Simulation summary

Os2LuSi2 in I4/mmm, No. 139, (100) face, 4.1 Å thick film / DFT (PBE) / work function Φ: 4.3 eV
SnAlCu2 in P-6m2, No. 187, neutral point defect Cu_Al, 32-site supercell / DFT (PBEsol) / mean outward displacement of first-shell atoms from the defect site: -0.002 angstrom / displacement d_max of the most displaced host atom: 0.023 angstrom
Bi2O2Se in I4/mmm, (101) surface, 3.7 Å film / DFT (PBE) / ionisation energy: 5.1 eV; vs experiment: Bi2O2Se (I4/mmm): ionisation energy 5.1 eV (n-type, valence band level)
CuIr2 in I4/mcm, No. 140, (101) face, 8.8 Å thick film / DFT (PBE) (remark: doubtful: it includes the strain energy of another functional's geometry) / surface energy: 1.1 J/m2
hexagonal close-packed lanthanum, (0001) face, 14.9 Å thick film / DFT (PBEsol) / surface energy: 0.9 J/m2
Mg3ZnSi4N8 in P1, neutral N vacancy (site 2 of 8), 32-atom cell / DFT (PBEsol) / total spin magnetic moment of the cell: 1 μ_B / max. atomic spin moment ms: 0.068 μ_B
NaCl-type lithium iodide, (110) face, 4.3 Å thick film / r2SCAN meta-GGA / surface energy: 0.1 J/m2
wurtzite magnesium telluride in P6_3mc, No. 186, (10-10) face, 8.0 Å thick film / r2SCAN+D3(BJ) (remark: doubtful: it includes the strain energy of another functional's geometry) / surface energy: 0.4 J/m2
NiIrGeSi in Pmc2_1, No. 26 / PET-OMat-S (machine-learned potential) (remark: without LO-TO splitting) / highest optical phonon frequency at Γ: 368 cm-1
zinc-blende ZnS in F-43m, No. 216 / PBEsol+D3(BJ) / modulus of rigidity (Hill average): 25.09 GPa / aggregate Young's modulus Y (VRH): 68.65 GPa / c11: 105.4 GPa / c12: 77.17 GPa / c44: 36.91 GPa / VRH Poisson's ratio: 0.368; vs experiment: shear modulus 31.5 GPa (cubic), Young's modulus 87.6 GPa, C11 100 GPa (sphalerite, single crystal, 298 K), C12 62.7 GPa (zinc blende), C44 44.3 GPa (zincblende), Poisson's ratio 0.29 (sphalerite, CVD material)
α-platinum dioxide in P-3m1, No. 164, 2D sheet, N = 2 layers / DFT-LDA / conduction band minimum below the vacuum level: 6.0 eV
Al3P2As in Imm2, No. 44 / PBE+D3 (remark: doubtful) / electron effective mass: 0.32 m_0
CaF2-type cobalt disilicide, (110) face, 3.8 Å thick film / DFT-LDA / work function Φ: 5.0 eV; vs experiment: CoSi2 (Fm-3m): work function 4.77 eV (photoemission in ultrahigh vacuum)
NiPdSi2 in Pmc2_1, No. 26, (010) face, 11.9 Å thick film / DFT (PBE) / work function Φ: 4.3 eV
NbTiN2 in I4_1/amd, No. 141, (001) face, 8.6 Å thick film / optB88-vdW (remark: doubtful: it includes the strain energy of another functional's geometry) / surface energy: 1.6 J/m2
CaZrTa2O8 in C2, neutral O vacancy (site 2 of 4), 24-atom cell / DFT (PBEsol) / mean outward displacement of first-shell atoms from the defect site: 0.002 angstrom / displacement d_max of the most displaced host atom: 0.203 angstrom
corundum-type Ti2O3 in R-3c, (0001) surface, 6.9 Å film / DFT (PBE) (remark: doubtful: it includes the strain energy of another functional's geometry) / surface energy: 1.6 J/m2
rhombohedral bismuth triiodide / PBE0@PBE / theoretical minimum direct band gap: 3.677 eV; vs experiment: smallest direct gap 1.96 eV (single crystal, spectroscopic ellipsometry)
As2Te3 in C2/m, neutral Te vacancy (site 2 of 3), 30-atom cell / PBE+D3(BJ) / mean outward displacement of first-shell atoms from the defect site: 0.152 angstrom / displacement d_max of the most displaced host atom: 0.642 angstrom
GaAlNP in P3m1, (11-20) surface, 7.0 Å film / PBEsol+D3 / theoretical electronic band gap: 1.1 eV
lead bromide in Cmce, No. 64, 2D sheet, N = 4 layers / rev-vdW-DF2 / average nearest-neighbor distance: 3.056 angstrom / z_max − z_min of the atomic positions: 22.83 angstrom / mean spacing of neighbouring layers: 6.479 angstrom
BaSeS3 in P2_1/m, No. 11, (100) face, 16.3 Å thick film / LAK (remark: doubtful: it includes the strain energy of another functional's geometry) / surface energy: 0.4 J/m2
ordered AlSb0.25As0.75 in P-43m, No. 215, neutral point defect Al_As, 32-site supercell / r2SCAN meta-GGA (remark: doubtful) / total spin magnetic moment of the cell: 2 μ_B
Te8Se in C2, No. 5, (100) face, 7.4 Å thick film / DFT (PBEsol) / conduction band minimum below the vacuum level: 4.1 eV